compound	space group	system	measured	theory	remark	result
Br1 N1 Ta1	P-3m1, No. 164	-	-	PBE+D3(BJ)	-	volume 17.3 Å³/atom
InAlN2	I-42d	-	-	PET-MAD-S 1.6 (machine-learned potential)	-	energy relative to the Pmc21 structure -2.11 meV/atom
KH2PO3Te	Cm	-	-	SevenNet-l3i5+D3(BJ) (machine-learned potential)	without LO-TO splitting	highest zone-center phonon 2434 cm-1
Bi2 Cu1 Sn1	Pm, No. 6	-	-	GGA-PBEsol	-	mean distance from the Bi site to its first shell of neighbours 3.644 Å
CrB4	Immm	+3% biaxial strain in the (010) plane	CrB4 (Immm): a = 2.872, b = 4.748, c = 5.486 Å (293 K, diffraction, on the paper's own axes); unstrained CrB4 (orthorhombic, Pnnm): density = 4.25 g/cm³	GGA-PBEsol	-	lattice constant a 2.915 Å; lattice constant b 4.670 Å; lattice constant c 5.631 Å; density 4.126 g/cm³; mean distance to the nearest neighbour 1.849 Å; shortest distance from B to its first shell of neighbours 1.777 Å
Heusler LiAg2Sn	Fm-3m	-	-	SevenNet-l3i5 (machine-learned potential)	-	formation energy -0.24 eV/atom
Mg3 O7 Zn4	Cm, No. 8	Cm order with 43% unlike pairs	-	GGA-PBEsol	-	energy relative to the Cm order with 48% unlike pairs 0.925 meV/atom
AuVO2	R-3m	no spin	-	r²SCAN	doubtful: it includes the strain energy of another functional's geometry	energy relative to the ferromagnetic start 219.8 meV per V atom